First-principles data

Calculations on Sc4IrAg2Zn (R-3m) with PET-OMAD-S (machine-learned potential) yield an average volume per atom of 18.1 A^3/atom.

Calculations on CsKTl2Se4 (I422, tetragonal) (I422 configuration, 100% heteroatomic pairs) with PET-MAD-S 1.6+D3(BJ) (machine-learned potential) yield an average volume per atom of 31.6 A^3/atom.

Calculations on La2Ni2In (P4/mbm, tetragonal) (biaxially strained by +2.4% in the (100) plane) with PBEsol yield an average volume per atom of 22.0 A^3/atom.

With PBEsol, we obtain for Fe3Pd3Ni2 (Pmmm, orthorhombic) an average volume per atom of 12.5 A^3/atom.

With HSE06, we obtain for CsNa2P (R3m) an average volume per atom of 34.9 A^3/atom.

With r2SCAN, we obtain for TaCr2CN2 (P3m1, trigonal) an average volume per atom of 9.2 A^3/atom.

Calculations on Cs2CrClBr5 (I4mm, tetragonal) (antiferromagnetic order between adjacent (110) planes) with r2SCAN yield an average volume per atom of 33.5 A^3/atom.

Calculations on L12 TiIr3 (Pm-3m) (at 4 GPa) with PET-OMat-S (machine-learned potential) yield an average volume per atom of 14.4 A^3/atom. Experimentally, TiIr3 (Pm-3m) at ambient pressure has a volume of 14.36 Å³/atom (diffraction).

Calculations on BaMg2LaFe (Imma, orthorhombic) (ordered, space group Imma) with PBEsol yield an average volume per atom of 27.1 A^3/atom.

With rev-vdW-DF2, we obtain for LuInCl6 (C2, monoclinic) an average volume per atom of 27.4 A^3/atom.

Calculations on CaSiF6 (calcium fluosilicate) (R-3, rhombohedral) (uniaxial [0001] strain of +1%) with r2SCAN (remark: doubtful: it relaxed to a cell whose proportions differ from the given one's by over 8%) yield an average volume per atom of 13.2 A^3/atom.

With HSE06, we obtain for NiAg2Mn2O6 (R3, rhombohedral) (at p = 2 GPa) an average volume per atom of 11.3 A^3/atom.

Calculations on Zr2PtNi (Amm2, orthorhombic) with GAM (remark: doubtful: it relaxed to a cell whose proportions differ from the given one's by over 8%) yield an average volume per atom of 18.3 A^3/atom.

With PET-OMat-S (machine-learned potential), we obtain for ZnPb4Se4Te (I4mm) an average volume per atom of 29.8 A^3/atom.

With CHGNet 0.3.0 (machine-learned potential), we obtain for PdNi2In (P4/mmm, tetragonal) (biaxially strained by +1% in the (001) plane) an average volume per atom of 14.4 A^3/atom.

Calculations on ZnGeAs2 (zinc germanium diarsenide) (Ama2, orthorhombic) with PET-OMAD-S (machine-learned potential) yield an average volume per atom of 22.5 A^3/atom. Experiment gives ZnGeAs2 (I-42d) a volume of 22.40 Å³/atom (diffraction).

With MACE-MPA-0 (machine-learned potential), we obtain for Ru3Co3Pt2Ni2 (P4mm, tetragonal) an average volume per atom of 12.8 A^3/atom.

Calculations on Pd6Si (P4/mmm, tetragonal) (at p = 4 GPa) with r2SCAN yield an average volume per atom of 14.8 A^3/atom.

Calculations on Rb2K2MgBi2 (R-3m) with MACE-MPA-0 (machine-learned potential) yield an average volume per atom of 50.6 A^3/atom.

Calculations on Cd5SSeTe3 (R3m) with PET-OMat-S (machine-learned potential) yield an average volume per atom of 32.9 A^3/atom.

With rev-vdW-DF2, we obtain for bcc sulfur(VI) fluoride (Im-3m, cubic) (at p = 4 GPa) an average volume per atom of 11.8 A^3/atom. As measured, SF6 (C2/m) at ambient pressure has a volume of 12.64 Å³/atom (diffraction).

With PET-OMat-S (machine-learned potential), we obtain for Nb4Mo3Ru (Pmmm, orthorhombic) an average volume per atom of 16.7 A^3/atom.

Calculations on YI3O9 (P2_1/c, monoclinic) with r2SCAN yield an average volume per atom of 15.2 A^3/atom.

With HSE06, we obtain for AgZnCdTlS4 (Aem2, orthorhombic) an average volume per atom of 24.1 A^3/atom.